La3Mn4Sn4 in Immm by DFT (r2SCAN) => V/N 24.8 Å^3/atom
TlSbP2Se6 in R3 by vdW-DF-cx => V/N 27.1 Å^3/atom
Cs2AgPdCl5 in P4/mmm by r²SCAN+rVV10 => V/N 29.0 Å^3/atom
ReTeS in F-43m by r²SCAN+rVV10 => V/N 21.3 Å^3/atom; vs experiment: volume 21.11 Å³/atom (296 K, diffraction)